TiVB6 in Cm | r2SCAN meta-GGA | ρ 4.211 g/cc | mean nearest-neighbour distance 1.871 Å | lattice constant a 7.775 Å | cell length b 2.992 Å | c-axis lattice parameter 5.914 Å | interaxial angle β in the conventional cell 110.2 deg
D03 AlCu3 | r2SCAN meta-GGA | lattice constant a 5.785 Å | ρ 7.466 g/cc | mean nearest-neighbour distance 2.505 Å | shortest Cu–neighbor distance in the first coordination shell 2.505 Å | first-shell Cu bond distance (max.) 2.505 Å [lab value: a = 5.84 Å (β1, unstable phase, about 300 C)]
CdZrHfC in Amm2 | SevenNet-0 (machine-learned potential) | volume 18 Å3/atom
ordered CdSe0.25Te0.75 in P3m1 | Stillinger-Weber (force field) | bulk modulus K 45 GPa
NiFe3 in Cmmm | DFT (PBEsol) (remark: doubtful: two programs disagree under PBEsol) | electronic density of states near the Fermi level (within about 0.2 eV) 1.109 states/eV per atom
chromium metal in P63/mmc | rev-vdW-DF2+SOC | electronic density of states near the Fermi level (within about 0.2 eV) 1.567 states/eV per atom
cubic perovskite TiSnO3, starting from the Pm-3m structure | r2SCAN meta-GGA (remark: doubtful: it includes the strain energy of another functional's geometry) | ΔH_f -2.3 eV per atom
Co3Pt in I4/mmm, -1.5% uniaxial strain along [001] | AM05 | electronic density of states near the Fermi level (within about 0.2 eV) 1.078 states/eV per atom | spin polarization near E_F -73.33 % | max. atomic spin moment m_s 1.831 μB
ordered MoReS3.5Se0.5 in P3m1, at 2 GPa | r²SCAN+rVV10 | electronic density of states near the Fermi level (within about 0.4 eV) 0.472 states/eV per atom
ZnAuAgSiSe4 in I-4 | MN15 | calculated E_g 2.4 eV
BaAsP2 in P-1 | DFT (PBEsol) | ΔH_f -0.7 eV per atom
rock-salt vanadium mononitride in Fm-3m | r2SCAN meta-GGA | volume 9 Å3/atom [lab value: volume = 8.77 Å³/atom (diffraction)]